First-principles data

an estimate of the light of Eu²⁺ (r²SCAN+U ΔSCF and a learned potential's force constants for a structure that it relaxed and DFT didn't) predicts that RbKSi₂H₆ (R3̄m) has an estimated Stokes shift of Eu²⁺ of 0.51 eV and an estimated width of Eu²⁺'s emission band at 300 K of 300 meV.
r²SCAN+U ΔSCF estimate (by force constants at a structure that a learned potential relaxed and DFT didn't) gives KNaSiO₃ (P2₁) (site: K) an estimated Stokes shift of Eu²⁺ of 0.68 eV and an estimated width of Eu²⁺'s emission band at 300 K of 330 meV.